Computed values

1. cadmium telluride, (110) film, film thickness ~12 Å: PBEsol+D3(BJ) calculated energy band gap 1.23 eV
2. (100) θ-aluminium oxide surface, film thickness 5.7 Å: HSE06@PBE CBM depth below vacuum 2.08 eV [experiment: Al2O3 (phase not stated): electron affinity = 1.35 eV]
3. rhombohedral Cd6 S1 Se5 in R3, Sb substituting for Cd (site 1 of 4), 1/12 substitution: AM05 (remark: doubtful: it includes the strain energy of another functional's geometry) substitution energy 2.19 eV
4. (110) cubic F6 Na1 Rb1 Ti1 surface in F-43m, film thickness 12.0 Å: HSE06 calculated E_g (direct) 6.455 eV
5. trigonal Hf3 S5 Se1 in P31m, sheet, layer count 2: HSE06 calculated energy band gap 1.78 eV [experiment: bulk Hf3 S5 Se1 (alloy, P-3m1): band gap = 1.73 eV (300 K, optical absorption edge)]
6. orthorhombic potassium chloride in Immm, neutral K vacancy, -1% biaxial strain in the (110) plane, 32-atom supercell: PBE net spin magnetization integrated over the cell 0.903 Bohr magnetons, maximum site-projected spin moment 0.124 Bohr magnetons
7. (110) cubic niobium metal surface in Im-3m, film thickness 6.9 Å: LDA mean nearest-neighbour distance 2.762 Å, separation of the film's two opposite outermost atomic planes 4.475 Å, minimum atomic pair distance r_min 2.762 Å
8. Co3Al2Fe in P-3m1: PET-OMat-S (machine-learned potential) bulk elastic modulus 181 GPa
9. Hf3S4Se2 in P-3m1, Sb substituting for Se, 1 in 8: PBE+D3(BJ) substitution energy 2.42 eV
10. Ru2CoRh3 in P3m1: PBEsol (remark: doubtful: the cell and its end members may not have kept one structure) ΔE_mix vs. P-3m1 RuCo2 and P-3m1 RuRh2 12.87 meV per atom
11. orthorhombic B2 Co3 Ni1 in Cmmm, Pt substituting for Co (site 3 of 3), dopant: Pt, 16.7%: rVV10 electronic density of states near the Fermi level (within about 0.4 eV) 0.979 states/eV per atom, spin polarisation of the electronic states near the Fermi level -35.86 %, net spin magnetization integrated over the cell 4.112 Bohr magnetons, maximum site-projected spin moment 0.931 Bohr magnetons
12. Cu1 Th2, (101) film, t ≈ 9 Å, outermost Cu atoms replaced with Zn: LDA electronic density of states near the Fermi level (within about 0.2 eV) 1.350 states/eV per atom